DFT results

hafnia (space group Pbca), (001) surface plane, 15.2 Å film by PBE0@PBE -> theoretical lowest direct bandgap 6.290 eV [experiment: bulk HfO2 (phase not stated): smallest direct gap = 5.9 eV]
beta-Ge3N4 (space group P63/m) by MS2 -> theoretical lowest direct bandgap 1.964 eV
AgKBr2 (space group P-3m1), (10-10) surface plane, 14.7 Å film by PBE -> theoretical lowest direct bandgap 2.171 eV
WSeTe (space group P-3m1), sheet, 3 layers by r2SCAN -> theoretical lowest direct bandgap 0.818 eV
NaCl-type cesium chloride, (001) surface plane, 10.6 Å film by HSE06 -> theoretical lowest direct bandgap 5.749 eV [experiment: bulk CsCl (Pm-3m): band gap = 8.4 eV (approximate, exciton absorption not clearly separated, optical absorption)]
MoWSTe3 (space group Cm), freestanding sheet, 1 layer by r²SCAN+rVV10 -> theoretical lowest direct bandgap 1.258 eV
KO3Br, (11-20) film, about 12 Å thick by PBE0@PBE -> theoretical lowest direct bandgap 6.299 eV
CdZn3S4 (space group P3m1), (11-20) surface, 3.9 Å film by PBE+D3(BJ) -> theoretical lowest direct bandgap 3.081 eV [experiment: Cd0.25Zn0.75S (alloy, P63mc): band gap = 3.2 eV (film, optical absorption)]
SnGe (space group F-43m), (110) surface, 4.4 Å film, hydrogen-capped by PBE -> theoretical lowest direct bandgap 1.664 eV
RuIn3 (space group P42/mnm) by PBEsol -> theoretical lowest direct bandgap 0.592 eV
cesium triiodide (space group Pnma) by HSE06@PBE -> theoretical lowest direct bandgap 2.795 eV [experiment: band gap = 1.79 eV (single crystal)]
titanium orthosilicate (space group Pmn21), (010) surface plane, 9.0 Å film by optB86b-vdW -> theoretical lowest direct bandgap 3.072 eV
InAlO3 (space group R3c), (11-20) surface plane, 10.3 Å film by HSE06@PBE -> theoretical lowest direct bandgap 3.374 eV
hexagonal lanthana, (001) surface plane, 18.1 Å film by HSE06 -> theoretical lowest direct bandgap 5.546 eV [experiment: La2O3 (C-form, Ia-3): optical gap = 5.6 eV (film, onset of strong absorption, UV absorption edge)]
GaIn2P3 (space group Imm2), (010) surface plane, 18.2 Å film by HSE06@PBE -> theoretical lowest direct bandgap 1.695 eV
δ-cesium lead triiodide, (010) surface plane, 4.8 Å film by PBEsol -> theoretical lowest direct bandgap 3.140 eV
boron nitride (space group P-6m2) by HSE06 -> theoretical lowest direct bandgap 5.777 eV [experiment: BN (hexagonal (layered), P63/mmc): smallest direct gap = 6.42 eV (film, 300 K, photocurrent excitation spectroscopy)]
sinoite (disilicon dinitride oxide), (110) surface plane, 4.7 Å film by PBE0@PBE -> theoretical lowest direct bandgap 5.812 eV
FeTeS (space group Pmn21) by optB86b-vdW -> theoretical lowest direct bandgap 0.535 eV
BiLaOSe2 (space group P4/nmm) by r2SCAN -> theoretical lowest direct bandgap 0.913 eV
BaSrO2 (space group R-3m), (11-20) surface, 7.6 Å film by HSE06@PBE -> theoretical lowest direct bandgap 3.083 eV
Ga3AlAs4 (space group R3m) by PBEsol -> theoretical lowest direct bandgap 0.637 eV [experiment: Ga0.75Al0.25As (alloy, F-43m): band gap = 1.81 eV (film, 300 K, direct, reflectivity)]
CaFCl (space group P63/mmc), (11-20) surface plane, 9.8 Å film by HSE06@PBE -> theoretical lowest direct bandgap 6.386 eV
Cd2SnO4, (010) film, about 10 Å thick by PBEsol -> theoretical lowest direct bandgap 0.675 eV